{"formula": "AgGaTe₂", "sg": "P4̄m2, tetragonal", "xc": "DFT-PBEsol", "second-order elastic constant C44 [GPa]": 23.21, "VRH Poisson's ratio": 0.353, "longitudinal wave speed cL in a polycrystal [km/s]": 3.419, "polycrystalline shear wave velocity [km/s]": 1.631, "Debye temperature from elastic wave velocities [K]": 175.9, "experimental value": "AgGaTe2 (I-42d): longitudinal speed of sound 2.99 km/s; AgGaTe2 (chalcopyrite, I-42d): Debye temperature 212 K"}
{"formula": "AgAuCuSbTe4", "sg": "P222", "xc": "DFT-HSE06", "density of states within about 0.2 eV of the Fermi energy [states/eV per atom]": 0.547}
{"formula": "Zr₂TaRu₆Al₃", "sg": "Cmmm, orthorhombic", "case": "keeping the Zr₂TaRu₆In₃ lattice", "xc": "DFT-PBEsol", "remark": "without LO-TO splitting", "ω_max(Γ) [1/cm]": 299}
{"formula": "Ni₆In₂C", "sg": "Fm3̄m, cubic", "xc": "DFT-r2SCAN", "λ": 0.277, "mean free path of electrons at 300 K [nm]": 6.136}
{"formula": "K₂CdSiS₄", "sg": "I4̄2m, tetragonal", "xc": "BEEF-vdW", "bulk elastic modulus [GPa]": 25}
{"formula": "F", "sg": "P63/m", "xc": "r²SCAN+D3(BJ)", "remark": "doubtful: two programs disagree under rVV10", "average volume per atom [Å3/atom]": 16.2}
{"formula": "BaSbO₃", "sg": "R3, rhombohedral", "xc": "DFT-PBEsol", "enthalpy of formation [eV atom⁻¹]": -2.00}
{"formula": "LiGaS2", "sg": "I-42d", "xc": "DFT-PBEsol", "remark": "doubtful: two programs disagree under PBEsol", "average volume per atom [Å3/atom]": 20.1, "experimental value": "LiGaS2 (Pna21): volume 20.01 Å³/atom (diffraction)"}
{"formula": "MgCu₂GeSe₄", "sg": "I4̄2m, tetragonal", "case": "-1.5% [001] uniaxial strain", "xc": "GW (G0W0 from HSE06)", "calculated bandgap energy [eV]": 1.31}
{"formula": "Hf2VS3Se3", "sg": "R3", "xc": "PBEsol+DMFT", "calculated bandgap energy [eV]": 0.00}
{"formula": "Sr₃Zn₃Bi₂AsH₃", "sg": "R3, rhombohedral", "xc": "DFT-PBEsol", "remark": "doubtful", "static dielectric constant": 20.1}
{"formula": "KAgO", "sg": "P4/nmm, tetragonal", "xc": "DFT-r2SCAN", "calculated bandgap energy [eV]": 0.35}
{"formula": "ScGa₂AlSb₄", "sg": "C2/m, monoclinic", "xc": "vdW-DF-C09", "enthalpy of formation [eV atom⁻¹]": -0.17}
{"formula": "CdZn3Te4", "sg": "R3m", "case": "+3% uniaxial strain along [11-20]", "xc": "DFT-PBEsol", "average volume per atom [Å3/atom]": 29.7}
{"formula": "BaSrCa₂P₂O", "sg": "I4mm, tetragonal", "case": "+1% strain along [001], no Poisson relaxation", "xc": "DFT-r2SCAN", "strain energy per atom [meV/atom]": 0.694, "tension-positive uniaxial stress [GPa]": 0.881}
{"formula": "MgZn₅", "sg": "P6̄m2, hexagonal", "xc": "DFT-r2SCAN", "density of states within about 0.2 eV of the Fermi energy [states/eV per atom]": 0.230, "intraband plasma frequency ωp (isotropic average) [eV]": 7.686, "free-carrier plasma energy in the ab plane [eV]": 7.832, "c-axis unscreened plasma energy [eV]": 7.385, "ρ0λ averaged over transport directions [10⁻¹⁶ Ω m²]": 11.02, "product of resistivity and electron mean free path in the ab plane [10⁻¹⁶ Ω m²]": 10.75}
{"formula": "HfV₂WN₄", "sg": "Pmm2, orthorhombic", "xc": "DFT-r2SCAN", "density of states within about 0.2 eV of the Fermi energy [states/eV per atom]": 0.315}
{"formula": "Na2LiAlI4", "sg": "I4/mmm", "xc": "DFT-r2SCAN", "calculated minimum direct band gap [eV]": 1.253}
{"formula": "YPt2In", "sg": "Fm-3m", "xc": "DFT-PBEsol", "bulk elastic modulus [GPa]": 140}
{"formula": "TiPt₂Se₆", "sg": "P3̄m1, trigonal", "case": "at p = 4 GPa", "xc": "LDA (VWN)", "density of states within about 0.2 eV of the Fermi energy [states/eV per atom]": 0.281}
{"formula": "Ca₂Ga₂Al₂Se₃S₅", "sg": "P1, triclinic", "xc": "PET-OMat-S (machine-learned potential)", "enthalpy of formation [eV atom⁻¹]": -1.15}
{"formula": "stannite-type Cu₂ZnGeTe₄", "xc": "DFT-HSE06", "calculated bandgap energy [eV]": 0.38}
{"formula": "PdPbF₆", "sg": "R3̄, rhombohedral", "xc": "PET-MAD-S 1.6+D3(BJ) (machine-learned potential)", "enthalpy of formation [eV atom⁻¹]": -1.91}
{"formula": "Mn2Ge", "sg": "P63/mmc", "case": "-0.5% biaxial strain in the (0001) plane", "xc": "DFT-HSE06", "density of states within about 0.2 eV of the Fermi energy [states/eV per atom]": 0.614, "spin polarisation in the vicinity of the Fermi level [%]": -53.96, "largest local magnetic moment (spin contribution) [μB]": 4.254}
{"formula": "hexagonal ZrO", "sg": "P-62m", "xc": "DFT-r2SCAN", "density of states within about 0.4 eV of the Fermi energy [states/eV per atom]": 0.053}
{"formula": "KLu2F7", "sg": "Cmmm", "xc": "SevenNet-0 (machine-learned potential)", "Debye temperature from elastic wave velocities [K]": 271.0}
{"formula": "LaPtGe₃", "sg": "I4mm, tetragonal", "case": "-1.5% [001] uniaxial strain", "xc": "DFT-r2SCAN", "average lateral strain [%]": 0.452}
{"formula": "SrRhGa", "sg": "P4/nmm, tetragonal", "case": "(001) biaxial strain, ε = +1.5%", "xc": "DFT-HSE06", "lowest ω_opt(Γ) (< 0 if imaginary) [1/cm]": 91.02}
{"formula": "MoWV8", "sg": "P-1", "xc": "DFT-r2SCAN", "density of states within about 0.4 eV of the Fermi energy [states/eV per atom]": 1.311, "highest phonon frequency at q = 0 for the cell used in the calculation [1/cm]": 264.1, "E_mix (ref. MoV₄ and WV₄, both I4/m) [meV/atom]": 1.019}
{"formula": "Sc2O3", "sg": "Pbcn", "xc": "DFT-PBEsol", "static dielectric constant": 25.4, "experimental value": "Sc2O3 (bixbyite, Ia-3): static permittivity 14"}
{"formula": "Ba₂ZnWO₆", "sg": "Fm3̄m, cubic", "xc": "HSE06+BSE", "Eb^exc of the direct-exciton ground state [eV]": 0.922, "E_opt (first bright exciton) [eV]": 4.193, "n(589 nm) with excitonic effects": 2.271}
{"formula": "TiMo₇", "sg": "P4/mmm, tetragonal", "xc": "DFT-PBEsol", "remark": "without LO-TO splitting", "ω_max(Γ) [1/cm]": 297}